At the PET-OMat-S (machine-learned potential) level, tetragonal Cr1 N1 Zr1 in No. 129 shows a volume of 12.3 Å³/atom.
At the LDA level, monoclinic Cd1 Cu2 Ge1 Se3 Te1 in No. 8 (uniaxial strain ε = -0.5% along [010]) shows a volume of 23.4 Å³/atom.
According to r²SCAN+D4, rhombohedral Ca1 Cs1 N3 O6 in No. 146 has a volume of 15.2 Å³/atom.
According to r²SCAN, YPdZnGa2 in I-4m2 has a volume of 18.1 Å³/atom.
According to r²SCAN, MgCdHg2Te4 in P-42m has a volume of 35.0 Å³/atom.
According to MACE-MPA-0 (machine-learned potential), cubic Fe4 Ru1 V1 in No. 216 has a volume of 12.1 Å³/atom.
According to r²SCAN, MgCdZn2S4 in R3m (-3.6% uniaxial strain along [11-20]) has a volume of 21.4 Å³/atom.
At the r²SCAN+rVV10 level, orthorhombic Fe1 Mn2 Ni1 in No. 25 (external pressure of 4 GPa) shows a volume of 10.0 Å³/atom.
According to GGA-PBEsol, trigonal Li3 O1 in No. 162 has a volume of 14.4 Å³/atom.
At the GGA-PBEsol level, monoclinic Al1 Hg4 In1 Si2 Sr2 in No. 5 shows a volume of 23.3 Å³/atom.
According to r²SCAN+D3(BJ), monoclinic F1 Sc1 Se1 in No. 12 (ε_biax = +0.75% in the (001) plane) has a volume of 17.9 Å³/atom.
According to r²SCAN, cubic Ag3 Na1 S4 Ti1 in No. 215 has a volume of 24.3 Å³/atom.
At the GGA-PBEsol level, anti-CdCl2-type yttrium hypocarbide (ε_biax = +1.6% in the (0001) plane) shows a volume of 22.9 Å³/atom. Measurements on unstrained Y2C (R-3m) find a volume of 22.71 Å³/atom (diffraction).
At the r²SCAN level, Li2Mg2SbP in P4mm shows a volume of 21.5 Å³/atom.
According to HSE06, TiNbGe in I4/mmm has a volume of 16.8 Å³/atom.
According to LDA, monoclinic Br3 N1 Y2 in No. 12 has a volume of 23.9 Å³/atom.
At the r²SCAN+rVV10 level, trigonal F2 Li1 Mn3 S4 in No. 164 (uniaxial strain ε = +2% along [11-20]) shows a volume of 15.9 Å³/atom.
According to r²SCAN, FeNi3 in P4/mmm (remark: not the ground state; doubtful) has a volume of 10.8 Å³/atom. Measurements on FeNi3 (Pm-3m) find a volume of 11.14 Å³/atom (diffraction).
At the vdW-DF3-opt1 level, rhombohedral Bi1 Fe1 La3 in No. 160 (ε_biax = +1% in the (0001) plane) shows a volume of 28.9 Å³/atom.
According to r²SCAN, SnS in Pnma (remark: doubtful: it relaxed to a cell whose proportions differ from the given one's by over 8%) has a volume of 25.6 Å³/atom. Experiment gives it a volume of 24.31 Å³/atom (diffraction).
At the r²SCAN+rVV10 level, rhombohedral magnesium telluride in No. 166 (uniaxial strain ε = -1% along [11-20]) shows a volume of 33.0 Å³/atom. Experimentally, unstrained MgTe (P63mc) has a volume of 33.00 Å³/atom (diffraction).
At the GGA-PBEsol level, rhombohedral Cu2 Zn3 in No. 166 shows a volume of 12.6 Å³/atom.
According to LDA, rhombohedral Bi2 Cs2 K2 Zn1 in No. 166 has a volume of 44.5 Å³/atom.
According to r²SCAN-L, hexagonal C2 P1 Sb1 Sc4 in No. 187 has a volume of 16.9 Å³/atom.
At the GGA-PBEsol level, PbCd2Hg2Se5 in I-4m2 shows a volume of 30.4 Å³/atom.
At the HISS level, NaLiS2 in P-6m2 shows a volume of 20.2 Å³/atom.
At the GGA-PBEsol level, orthorhombic WSnO4 (ε_biax = +1.5% in the (100) plane) shows a volume of 13.9 Å³/atom. In the lab, unstrained WSnO4 (Pnna) shows a volume of 13.65 Å³/atom (diffraction).
According to HSE06, Ta2GaGe in R3m has a volume of 16.8 Å³/atom.
At the PBEsol+D3 level, rhombohedral calcium tin oxide in No. 148 shows a volume of 13.4 Å³/atom. When it is measured, the volume is 13.29 Å³/atom (diffraction).
At the PBEsol+D3 level, orthorhombic strontium tin oxide in No. 63 (uniaxial strain ε = -0.8% along [100]) shows a volume of 13.2 Å³/atom. Experimentally, unstrained SrSnO3 (Pnma) has a volume of 13.07 Å³/atom (diffraction).
According to r²SCAN, tetragonal Cd2 S1 Se1 in No. 141 (ε_biax = -0.75% in the (001) plane) has a volume of 21.4 Å³/atom.
At the SOGGA11 level, layered LiCrO2 in R-3m shows a volume of 8.6 Å³/atom. Measurements on it find a volume of 8.76 Å³/atom (diffraction).